GGA-PBEsol run on C4 Ta3 W1 (No. 12), C2/m order with 46% unlike pairs (remark: doubtful: it includes the strain energy of another functional's geometry) finished: formation energy = -0.45 eV/atom
GGA-PBE run on LiCaAlF6 (P-31c) finished: calculated smallest direct gap = 7.686 eV [observed: optical gap 10.7 eV (optical absorption edge)]
GGA-PBE run on C4 Si3 Ti1 (No. 156) (remark: without LO-TO splitting) finished: highest zone-center phonon = 840 cm-1
GFN1-xTB (tight binding) run on Mo1 S3 Se3 W2, 2D sheet, -1.2% uniaxial strain in its plane, at right angles to a shortest lattice vector finished: energy relative to the unstrained cell = 1.406 meV/atom, uniaxial stress, positive in tension = -1.240 N/m
GGA-PBE run on Al5PAs2Sb2 (R3m) finished: volume = 25.7 Å³/atom
WC run on MnFeCo3Pt3 (P4mm) finished: density of states within about 0.2 eV of the Fermi level = 1.031 states/eV per atom, spin polarisation near the Fermi level = -34.68 %, largest spin moment on one atom = 3.408 μB
PET-OMAD-S (machine-learned potential) run on Bi1 O2 Sc1 Te1 (No. 107), -3% biaxial strain in the (110) plane, other dimensions held finished: energy relative to the unstrained cell = 22.11 meV/atom, mean in-plane stress, positive in tension = -7.101 GPa
SevenNet-0+D3(BJ) (machine-learned potential) run on Al1 Ga1 La1 O6 Y1 (No. 146) finished: formation energy = -3.11 eV/atom
GGA-PBEsol run on wurtzite SiGe (remark: doubtful: it includes the strain energy of another functional's geometry) finished: formation energy = 0.03 eV/atom
PET-OMat-S (machine-learned potential) run on Ca1 Ni10 Zr1 (No. 191) finished: elastic constant C44 = 72.71 GPa
MACE-MPA-0 (machine-learned potential) run on SrSn2As2 (R-3m), -0.8% biaxial strain in the (0001) plane finished: volume = 28.2 Å³/atom [observed: unstrained SrSn2As2 (R-3m): volume 27.27 Å³/atom (diffraction)]
PBE+U run on Ag8 Mn1 O6 (No. 148) finished: formation energy = -0.53 eV/atom
GGA-PBEsol run on Ge2Sb2Te5 (Cm), +2.4% biaxial strain in the (100) plane finished: volume = 30.8 Å³/atom
LDA run on N3 Sc2 Y1 (No. 12) (remark: doubtful: it includes the strain energy of another functional's geometry) finished: energy relative to the Immm order = -5.919 meV/atom
RPBE run on Sb2 Sn2 Sr1 (No. 164) (remark: doubtful: it includes the strain energy of another functional's geometry) finished: formation energy = -0.28 eV/atom
GGA-PBE run on Al2 Eu1 Si2 (No. 164), +1% uniaxial strain along [0001] finished: lattice constant a = 4.184 Å, lattice constant c = 7.072 Å, density = 4.059 g/cm³, mean distance to the nearest neighbour = 2.628 Å, shortest distance from Al to its first shell of neighbours = 2.520 Å, longest distance from Al to its first shell of neighbours = 2.595 Å [observed: unstrained Al2 Eu1 Si2 (P-3m1): a = 4.178, c = 7.249 Å (single crystal, 298 K, single-crystal X-ray diffraction)]